Task: estimate the DFT (PBE) result for Li2TaNbO6 (R3) (at 2.5 GPa).
Answer: calculated lowest direct band-gap energy E_dir 4.135 eV

Task: estimate the GLLB-SC result for Ba2PCl (R-3m) (+1.5% uniaxial strain along [1-100]).
Answer: calculated lowest direct band-gap energy E_dir 2.523 eV

Q: What does HSE03 give for Ca2HfZrO6 (P4/mmm)?
A: The calculated lowest direct band-gap energy E_dir is 5.188 eV.

Experiment gives SrHfO3 (Pnma) a band gap of 6.1 eV (film, spectroscopic ellipsometry).
Q: What does AM05 give for cubic SrHfO3 (Pm-3m)?
A: The calculated lowest direct band-gap energy E_dir is 3.986 eV.

Experiment gives unstrained TlBr (Pm-3m) a smallest direct gap of 3.05 eV (optical).
Q: What does GW (G0W0@PBE) give for thallium bromide (F-43m) (on the lattice of TlCl)?
A: The calculated lowest direct band-gap energy E_dir is 4.518 eV.

Task: estimate the PBE0@PBE result for BaPb2As2O8 (P1) (+2% biaxial strain in the (010) plane, other dimensions held).
Answer: calculated lowest direct band-gap energy E_dir 5.686 eV

Task: estimate the r2SCANh result for titanium orthosilicate (F-43m) (started as F-43m).
Answer: calculated lowest direct band-gap energy E_dir 5.717 eV

Task: estimate the HSE06@PBE result for Na2TeO (P31m).
Answer: calculated lowest direct band-gap energy E_dir 1.814 eV